DFT results

CdSn5O6 [Cm] by MACE-MPA-0+D3(BJ) (machine-learned potential) -> lowest q = 0 optical phonon frequency ν_opt (minus sign if imaginary) 44.11 1/cm
2H-SiC [P63mc], -2.25% [11-20] uniaxial strain, lateral dimensions fixed by DFT (PBEsol) -> lowest q = 0 optical phonon frequency ν_opt (minus sign if imaginary) 250.5 1/cm, one-third of the trace of the high-frequency dielectric tensor 7.119, isotropically averaged refractive index n(λ → ∞) 2.668 [measured: unstrained SiC (2H, P63mc): refractive index = 2.6686 (at 500 nm); unstrained SiC (P63mc): electronic permittivity = 6.51 (in the basal plane, long-wavelength limit of Cauchy fit to measured indices)]
SnTiO2S [P4/mmm] by SevenNet-0 (machine-learned potential) -> lowest q = 0 optical phonon frequency ν_opt (minus sign if imaginary) -314.4 1/cm
LaScSb4 [Amm2] by PET-OMat-S (machine-learned potential) -> lowest q = 0 optical phonon frequency ν_opt (minus sign if imaginary) -28.50 1/cm
R8 Si, under 2.5 GPa pressure by EDIP (force field) (remark: doubtful: it relaxed to a cell whose proportions differ from the given one's by over 8%) -> lowest q = 0 optical phonon frequency ν_opt (minus sign if imaginary) -56.79 1/cm
ordered Sn0.2Si0.8C [R3m] by GFN1-xTB (tight binding) -> lowest q = 0 optical phonon frequency ν_opt (minus sign if imaginary) 88.15 1/cm
VTiC2 [P-6m2] by PET-OMat-S (machine-learned potential) -> lowest q = 0 optical phonon frequency ν_opt (minus sign if imaginary) 297.6 1/cm
YPt2InP [P4/nmm] by DFT (PBEsol) -> lowest q = 0 optical phonon frequency ν_opt (minus sign if imaginary) 28.24 1/cm